DFT results

## PtS2 (P63mc), +1.6% biaxial strain in the (0001) plane
r2SCAN+D3(BJ) results
energy relative to the unstrained cell: 6.801 meV/atom
mean in-plane stress, positive in tension: 3.543 GPa

## TiPdPtGa (F-43m), keeping the TiPdNiGa lattice
PBEsol results
remark: without LO-TO splitting
highest zone-center phonon frequency: 248 cm-1

## ordered LaInSe2.5S0.5 (Cm)
rVV10 results
mean distance from the La site to its 6 nearest neighbours: 3.012 Å

## Ga3Al4As7 (R3m)
PBEsol results
transverse speed of sound in a polycrystal: 3.060 km/s
elastic Debye temperature: 357.1 K

## stannite Cu2ZnSiS4 (I-42m)
PET-OMAD-S (machine-learned potential) results
remark: without LO-TO splitting
highest zone-center phonon frequency: 497 cm-1

## ordered Sn0.25Si0.25Ge0.5 (P-4m2), biaxially strained by -1.5% in the (001) plane
PBEsol on HSE06 bands with spin–orbit coupling results
electron mobility at 300 K (mean over directions): 2131 cm²/(V s)
electron mobility at 300 K (in the strained plane, on average): 1933 cm²/(V s)
electron mobility at 300 K (normal to the strained plane): 2527 cm²/(V s)
hole mobility at 300 K (in the strained plane, on average): 4002 cm²/(V s)

## HfPt2S6 (R-3)
optB86b-vdW results
mean electron effective mass: 0.81 m_e

## CuAl2-type Ta2Ni (I4/mcm), +2% biaxial strain in the (100) plane
r2SCAN results
lattice constant c: 4.939 Å
density: 14.75 g/cm³
mean distance to the nearest neighbour: 2.570 Å
shortest distance from Ta to its first shell of neighbours: 2.621 Å
longest distance from Ta to its first shell of neighbours: 3.349 Å
strain normal to the (100) plane: -1.862 %
measured: unstrained Ta2Ni (I4/mcm): a = 6.197, c = 4.86 Å (diffraction)

## TaIrCu2 (I4/mmm)
r2SCAN results
calculated band gap: 0.00 eV

## WMo2 (P-1), +1.5% biaxial strain in the (010) plane
r2SCAN results
remark: without LO-TO splitting
highest zone-center phonon frequency: 258 cm-1

## CrGaNb2O8 (C2/m)
B3PW91 results
largest spin moment on one atom: 2.844 μB

## W2InGaO8 (Imm2), at 4.5 GPa
LAK results
calculated band gap: 0.00 eV

## ordered WSeS0.5Te0.5 (Cm)
SCAN results
remark: doubtful: it includes the strain energy of another functional's geometry
energy of mixing from W2S3Te and W2Se3Te in the Imm2 structure: 7.642 meV/atom

## WC-type VN (P-6m2)
LDA results
volume: 8.2 Å³/atom
measured: VN (Fm-3m): volume 8.77 Å³/atom (diffraction)

## LaScGa2 (P4/mmm), -1% axial strain in the [001] direction
PET-MAD-S 1.6 (machine-learned potential) results
volume: 22.4 Å³/atom

## ordered Mg0.5Zn0.5S0.75Te0.25 (R3m)
SevenNet-l3i5 (machine-learned potential) results
lowest optical phonon at the zone centre (negative if imaginary): 30.74 cm⁻¹